Calculated properties

Within DFT (PBEsol), Ir2NbGe2 (I4/mmm) is found to have a D(E) averaged from about 0.2 eV below to about 0.2 eV above EF of 0.478 states/eV per atom, an elastic modulus C11 of 303.1 GPa, an elastic modulus C12 of 170.1 GPa, an elastic modulus C13 of 156.0 GPa, an elastic modulus C33 of 351.2 GPa and an elastic modulus C44 of -0.44 GPa. When Sr2CoWO6 (P21/c) is measured, the ordered moment is 2.35 μB (powder, for Co, 4 K, neutron diffraction). tetragonal strontium cobalt tungstate was studied in DFT (PBEsol), where its D(E) averaged from about 0.2 eV below to about 0.2 eV above EF equals 0.460 states/eV per atom, its spin polarization near EF equals -99.07 % and its largest atomic spin magnetic moment equals 2.579 μB. WNi (Pmma) was studied in WC, where its D(E) averaged from about 0.2 eV below to about 0.2 eV above EF equals 0.745 states/eV per atom and its average Fermi velocity equals 3.925 10⁵ m/s. Within DFT (PBEsol), Nb6AgHg3 (Amm2) is found to have a D(E) averaged from about 0.2 eV below to about 0.2 eV above EF of 0.585 states/eV per atom, a G_VRH of 49.03 GPa, a modulus of elasticity (Hill average) of 131.9 GPa, a ν_VRH of 0.345, a vL (polycrystal) of 4.242 km s⁻¹ and a speed of sound (shear waves, polycrystal) of 2.062 km s⁻¹. Within HSE06 hybrid DFT, V4N (Pm-3m) (on the lattice of Mn4N) is found to have a D(E) averaged from about 0.2 eV below to about 0.2 eV above EF of 0.619 states/eV per atom. Nb3Au2 (I4/mmm) (+1% biaxial strain in the (001) plane, other dimensions held) was studied in DFT (PBEsol), where its D(E) averaged from about 0.2 eV below to about 0.2 eV above EF equals 0.680 states/eV per atom, its energy relative to the unstrained structure equals 4.381 meV per atom and its mean in-plane normal stress in the tension-positive convention equals 4.146 GPa. Pd2Fe3Co2 (Imm2) was studied in HSE06 hybrid DFT, where its D(E) averaged from about 0.2 eV below to about 0.2 eV above EF equals 0.331 states/eV per atom, its spin polarization near EF equals -37.58 % and its largest atomic spin magnetic moment equals 3.409 μB. Within rMS-RPBEl, Ta5Nb2 (I4/mmm) (-1.5% biaxial strain in the (001) plane) (remark: doubtful: the k-mesh, or the interpolation on it, may be too coarse) is found to have a D(E) averaged from about 0.2 eV below to about 0.2 eV above EF of 1.366 states/eV per atom.